DFT results

When Li2Zn2AsP (P-4m2) is calculated with PBE, the mean electron effective mass is 0.10 m_e.
When a sheet of In3Al2GaSe6 is calculated with r2SCAN (remark: doubtful: the cell and its end members may not have kept one structure), the energy of mixing from InGaSe2 and InAlSe2 as such sheets is -3.457 meV/atom.
We ran PBEsol on MgO(110) (13.5 Å film) and found that its computed band gap is 2.12 eV. In experiments on bulk MgO (Fm-3m), the band gap is 8.0 eV (probably optical gap).
We ran r2SCAN+D3(BJ) on BiSbSe2Te (Cm) and found that its lattice constant a is 7.236 Å, its lattice constant b is 12.53 Å and its lattice constant c is 10.15 Å.
When Al substituting for Pb in rock-salt PbTe (1 in 16) is calculated with LDA (remark: doubtful: the moment doesn't fit the electron count, so bands are partly filled on this k-mesh), the net spin moment of the cell is 0.719 μB and the largest spin moment on one atom is 0.213 μB.
When Si substituting for Al in InAlSb2 (P3m1) (under -1.2% of biaxial strain in the (0001) plane, 1 in 9) is calculated with PBE (remark: doubtful), the substitution energy is 1.33 eV.
We ran PBEsol on InScNP(11-20) (R3m) (7.5 Å film) and found that its mean distance to the nearest neighbour is 2.161 Å, its distance between the film's outermost nuclei is 6.929 Å and its shortest distance between two atoms is 1.963 Å.
When MgC2(001) (I4/mmm) (8.4 Å film) is calculated with PBE, the computed band gap is 2.69 eV.
When PrYH6 (P4/mmm) is calculated with PBE, the largest spin moment on one atom is 1.937 μB.
We ran PBEsol on YSc3AlInN6 (Pmm2) and found that its mean distance from Al to its 6 nearest neighbours is 2.220 Å.
When an ultrathin sheet of MoSSe (P-3m1) (2 layers) is calculated with HSE06@PBE, the computed band gap is 1.71 eV. Measurements on MoSSe (Janus 1H monolayer, P3m1) find an optical gap of 1.75 eV (monolayer, 77 K, photoluminescence).
We ran LAK on Re3Al (Cmcm) and found that its density of states within about 0.4 eV of the Fermi level is 0.607 states/eV per atom.
We ran LDA on a (010) film of NiCu2 (about 11 Å thick, with Ag for the outermost Cu) (remark: doubtful) and found that its largest spin moment on one atom is 0.156 μB.
When a neutral Al vacancy defect (4-fold site) in Ga2Al2GeO8 (Cm) (26-atom cell, from the pure elements) is calculated with revPBE (remark: doubtful: it includes the strain energy of another functional's geometry), the formation energy is 11.51 eV.
When Ru (Fm-3m) is calculated with SCAN, the volume is 13.2 Å³/atom. Experimentally, Ru (P63/mmc) has a volume of 13.57 Å³/atom (diffraction).
We ran r2SCAN+SOC on IrCuAl2(110) (Cmme) (10.8 Å film) and found that its density of states within about 0.2 eV of the Fermi level is 0.297 states/eV per atom.
We ran PBEsol on a neutral Zn vacancy defect in defect chalcopyrite ZnIn2Se4 (under -1% of biaxial strain in the (001) plane, 35-atom cell) and found that its mean outward shift of the defect site's first shell of neighbours is -0.246 Å and its largest shift of a host atom is 0.258 Å.
When a (110) film of NaTl (about 8 Å thick, with Cd for the outermost Na) is calculated with PBE, the work function is 3.76 eV.
We ran r2SCAN on the (111) surface of diamond cubic Si (Fd-3m) (9.5 Å film, hydrogen-capped) and found that its electron affinity is 3.63 eV.
We ran revTPSS on NbSi2C3 (I-4m2) (remark: doubtful) and found that its density of states within about 0.4 eV of the Fermi level is 0.370 states/eV per atom.
When Fe3Cu (Pm-3m) is calculated with LDA, the formation energy is 0.12 eV/atom.
When cotunnite SrF2(001) (14.8 Å film) is calculated with revPBE, the ionization energy is 7.04 eV. Experimentally, SrF2 (Fm-3m) has an ionisation energy of 10.96 eV (printed as work function, counted from valence band top).
When CuCrS2(11-20) (R3m) (6.9 Å film) is calculated with PBEsol+U (remark: doubtful: it includes the strain energy of another functional's geometry), the surface energy is 0.83 J/m2.
We ran PBEsol on TiNbCo6 (P4/mmm) and found that its density of states within about 0.4 eV of the Fermi level is 1.200 states/eV per atom.
We ran HSE06@PBE on a neutral O vacancy defect (next to 3 Ga) in InGaZnO4 (R3m) (28-atom cell) and found that its computed widest gap near the Fermi level is 2.191 eV and its computed gap between filled and empty levels is 2.191 eV. When undoped InGaZnO4 (R-3m) is measured, the band gap is 3.27 eV (powder, optical gap).
When Nb substituting for Ta in AlTaO4 (I41md) (1 in 6) is calculated with r2SCAN, the lattice constant a is 6.469 Å, the lattice constant c is 5.919 Å, the mean distance from the doped site to its 6 nearest neighbours is 1.986 Å and the change in volume per atom is -0.038 %.
We ran HSE06 on an ultrathin sheet of ZrSnS4 (P2/m) (1 layer) and found that its computed smallest direct gap is 1.829 eV.
When Hg3Li(0001) (P63/mmc) (12.0 Å film) is calculated with PBE (remark: doubtful), the surface energy is 0.35 J/m2.
When the (110) surface of SnSSe (I41md) (7.9 Å film) is calculated with PET-OMat-S (machine-learned potential), the surface energy is 0.25 J/m2.
When the (0001) surface of trigonal Te (P3121) (21.8 Å film) is calculated with HSEsol, the work function is 4.92 eV. Experimentally, Te (P3121) has a work function of 4.95 eV.
When CsRbH2(11-20) (R-3m) (8.6 Å film) is calculated with PBE+D4, the computed band gap is 2.21 eV.
We ran optB88-vdW on W3Ni(111) (Pm-3m) (8.9 Å film) and found that its computed band gap is 0.00 eV.